Crystal, Symmetry, Case, experiment, Theory, Remark, Result
Ti2Ru3Sb2, "R3m, rhombohedral", temperature: 300, -, Boltzmann equation in PET-MAD (on a structure that the potential relaxed and DFT didn't), -, "κ-weighted median phonon MFP (MLIP, BTE, 300 K) 53.8 nm"
FeB-type YNi, -, -, -, "phonons alone in PBEsol, at 300 K", -, electron λ_mfp(300 K) 4.4 nm
bismuth thiobromide (BiSBr), "Pnma, orthorhombic", -, volume = 26.00 Å³/atom (diffraction), HSE06+D3, -, volume 25.8 Å³/atom
Rh3Pt7H2, "R-3m, rhombohedral", -, -, DFT-r2SCAN, the magnetic order is undecided, maximum on-site magnetic moment 0.70 Bohr magnetons; saturation magnetization 0.33 T; absolute value of the spin polarization at E_F 10 %; E(lowest non-FM order) − E(FM) 0.0 meV per magnetic atom
SbB3O6, "C2, monoclinic", -, -, DFT-r2SCAN, -, formation enthalpy -2.29 eV/atom
α-tellurium(IV) oxide, "P41212, tetragonal", -, optical gap = 3.5 eV, evGW0, -, calculated band gap E_g 4.51 eV
KPbHS2, "R3m, rhombohedral", -, -, r2SCAN+rVV10, -, calculated band gap E_g 2.22 eV
Cs2CrF6, "I4/mmm, tetragonal", -, -, time-dependent LDA, -, energy of the dominant peak in the electron energy-loss spectrum from time-dependent DFT 24.9 eV
yttrium oxide bromide (YOBr), "R-3m, rhombohedral", "temperature: 300, mass of: Y, mass: 132.0", -, "Boltzmann equation in r2SCAN+rVV10, with Y's mass set to 132", -, "share of κ_lat due to interband phonon tunnelling at 300 K (r2SCAN, Boltzmann equation, mass substitution on one element) 1 %; four-phonon scattering fraction for heat-carrying modes at 300 K from the Boltzmann transport equation with r2SCAN and an altered atomic mass for one element 6 %; mean free path Λ_50 at which the normalized cumulative κ_lat reaches 0.5 (r²SCAN BTE, one element's mass modified, T = 300 K) 49.2 nm"
YPd2Al3, "P6/mmm, hexagonal", -, -, DFT-r2SCAN, -, minimum over directions of the r2SCAN phonon-limited resistivity ρ at 300 K 10.75 μΩ cm; resistivity ratio of the least conductive to the most conductive direction at the r2SCAN level 1.6; phonon-limited resistivity at 77 K from the Ziman formula (r2SCAN) 2.22 μΩ cm; phonon-limited TCR at 300 K 0.37 % per K; Drude mean free time of electrons at 300 K from the r2SCAN functional 11.5 fs; r2SCAN plasma frequency 5.45 eV
SrMg2Sn2, "P4/nmm, tetragonal", element: Sr, -, "a learned potential, harmonic, on a structure that the potential relaxed and DFT didn't", -, "minimum optical mode frequency at Γ from a machine-learning force field (MLFF, imaginary modes negative) -25 cm-1; ML-potential frequency of the top Gamma-point phonon excluding the LO shift 297 cm-1; lowest phonon frequency at cell-doubling wavevectors from a machine-learning potential (negative if imaginary) -30 cm-1; MLIP minimum phonon frequency ω_min (negative if imaginary, otherwise 0) -30 cm-1; maximum phonon frequency (machine-learning potential) 298 cm-1"
LaInS2, "R-3m, rhombohedral", -, -, optB86b-vdW, -, magnetization M 0.00 Bohr magnetons per atom
PaS, "Fm-3m, cubic", -, -, "phonons alone in PBEsol, at 300 K", -, electron λ_mfp(300 K) 8.7 nm
YPd, Pm-3m, -, -, DFT-r2SCAN, -, volume 21.4 Å³/atom
Nb2WO7, "I-4m2, tetragonal", -, -, DFT-r2SCAN, -, volume 13.4 Å³/atom
Pb3GeS4, "P213, cubic", -, -, "a learned potential, harmonic, on a structure that the potential relaxed and DFT didn't", -, "minimum optical mode frequency at Γ from a machine-learning force field (MLFF, imaginary modes negative) 27 cm-1; ML-potential frequency of the top Gamma-point phonon excluding the LO shift 312 cm-1; lowest phonon frequency at cell-doubling wavevectors from a machine-learning potential (negative if imaginary) 19 cm-1; MLIP minimum phonon frequency ω_min (negative if imaginary, otherwise 0) 0 cm-1; maximum phonon frequency (machine-learning potential) 313 cm-1; MLIP-predicted mean phonon wavenumber 145 cm-1"